First-principles data

trigonal BaOsCoO$_{6}$ [#149] | PBE0-1/3 | calculated max. energy gap near E$_{F}$: 3.160 eV | calculated occupied-unoccupied gap: 3.160 eV | maximum site-projected spin moment: 0.558 Bohr magnetons
hexagonal CaPt$_{4}$Al$_{6}$ [#187], Hg substitutional on Al (5-fold site), 1 in 18 | HSE06 | mean density of states in a window of roughly ±0.4 eV centred on E$_{F}$: 0.290 states/eV per atom
ScPb2 [P21/m] | PET-MAD-S 1.6 (machine-learned potential) | K$_{0}$: 60 GPa
orthorhombic Mg$_{2}$Pd$_{5}$Al [#55] | HSE06 | calculated bandgap: 0.0 eV
Ba$_{3}$Au$_{4}$, (010) film, about 12 Å thick, with Ni for the outermost Au | PBEsol | mean density of states in a window of roughly ±0.2 eV centred on E$_{F}$: 0.675 states/eV per atom | DOS spin polarization near E$_{F}$: -3.58 % | maximum site-projected spin moment: 0.122 Bohr magnetons
tetragonal Ca$_{2}$Zn$_{4}$Ga$_{3}$Al [#115] | PBEsol | mean density of states in a window of roughly ±0.4 eV centred on E$_{F}$: 0.337 states/eV per atom
monoclinic InGaNAs (010) [#8], 9.2 Å film | PBEsol | valence band maximum below the vacuum level: 4.5 eV
trigonal NbW$_{4}$CN$_{4}$ [#156], As substitutional on N (site 2 of 4), 1 in 16 | LDA | mean density of states in a window of roughly ±0.4 eV centred on E$_{F}$: 0.308 states/eV per atom
orthorhombic Ba$_{3}$SrBi$_{4}$O$_{10}$ [#26] | r2SCAN | ΔH$_{f}$: -2.1 eV per atom
TiNbO4 [I41md], (110) surface, 7.1 Å film | LDA (remark: doubtful: it includes the strain energy of another functional's geometry) | surface energy σ: 1.2 J m⁻²
PbS [P21/m] | r2SCAN | lattice constant a: 5.943 angstrom | b-axis length: 4.012 angstrom | lattice parameter c: 10.16 angstrom
monoclinic Cd$_{2}$InAl$_{3}$O$_{8}$ [#8], Ag substitutional on Cd (site 2 of 2), 1 in 4 | r2SCAN (remark: doubtful) | calculated max. energy gap near E$_{F}$: 1.128 eV
triclinic Sc$_{4}$TeS$_{3}$Se [#2] | r2SCAN | density: 4.115 g/cm³ | average nearest-neighbor distance: 2.624 angstrom | lattice constant a: 6.582 angstrom | b-axis length: 7.523 angstrom | lattice parameter c: 8.626 angstrom | Te–neighbour distance averaged over the 4 closest atoms: 2.863 angstrom
cubic Y$_{6}$Al$_{2}$C [#225] | LDA | calculated bandgap: 0.0 eV
trigonal Fe$_{7}$Co$_{2}$ (0001) [#164], 21.8 Å film | vdW-DF2 (remark: doubtful: it includes the strain energy of another functional's geometry) | surface energy σ: 2.6 J m⁻²
tetragonal Cu$_{2}$InGaTe$_{4}$ [#121], Zn substitutional on Ga, 1 in 4 | HSE06 | calculated max. energy gap near E$_{F}$: 0.774 eV | calculated occupied-unoccupied gap: 0.000 eV [observed: Cu2InGaTe4 (alloy, I-42d): band gap 1.27 eV (film, optical absorption)]